r²SCAN run on monoclinic MnFe2B3 (P2_1/c, #14) finished: crystallographic density D_x = 6.69 g/cm3, energy above the convex hull of competing phases = 23 meV per atom, atomization energy per atom = 5.51 eV/atom, N(E_F) = 0.48 per eV per atom
r²SCAN run on monoclinic KHBPO5 (Cc, #9) finished: crystallographic density D_x = 2.44 g/cm3, energy above the convex hull of competing phases = 20 meV per atom, atomization energy per atom = 5.25 eV/atom
r²SCAN run on rhombohedral Ba3BiAs (R-3, #148) finished: atomic volume = 48.9 A^3/atom
r²SCAN run on orthorhombic LiNbO3 (Ima2, #46) finished: atomic volume = 17.4 A^3/atom [experimental value: LiNbO3 (R3c): volume 10.62 Å³/atom (diffraction)]
r²SCAN+rVV10 run on Tl2CuPdCl6 (P21) finished: heat of formation = -0.95 eV/atom
HSE06 run on cubic Pb2VF6 (Fm-3m, #225) finished: calculated E_gap = 0.08 eV
r²SCAN+U run on hexagonal VO (P-6m2, #187) finished: crystallographic density D_x = 5.52 g/cm3, energy above the convex hull of competing phases = 53 meV per atom [experimental value: VO (rock-salt, Fm-3m): density 5.55 g/cm³ (298 K, highly defective lattice with vacancies, pyknometry)]
GGA-PBE run on orthorhombic Li3Al (Cmcm, #63), NSP calculation finished: heat of formation = -0.12 eV/atom
r²SCAN run on trigonal Ta5Zn18 (P-3m1, #164) finished: heat of formation = -0.05 eV/atom
r²SCAN run on rhombohedral KBiO2 (R-3m, #166) finished: heat of formation = -1.37 eV/atom
r²SCAN run on CaAu5 (F-43m) finished: heat of formation = -0.44 eV/atom
r²SCAN linear response run on tetragonal CaCrAs (P4/nmm, #129) finished: Curie-Weiss temperature from linear response = -1977 K